Computed values

Calculations on In₄Se₃S [P3̄m1] (P3̄m1 ordered phase, 17% dissimilar pairs) with PBE+D3(BJ) yield a volume of 28.4 Å³/atom. With r2SCAN, we obtain for YLuSi₂O₇ [C2] (under uniaxial strain of -0.8% in the [001] direction) a volume of 12.8 Å³/atom. With BLYP, we obtain for SrNb₂C₂ [P2/m] (-1% (010) biaxial strain) a volume of 18.2 Å³/atom. With MACE-MPA-0 (machine-learned potential), we obtain for trigonal lithium niobate a volume of 11.2 Å³/atom. As measured, it has a volume of 10.62 Å³/atom (300 K, diffraction).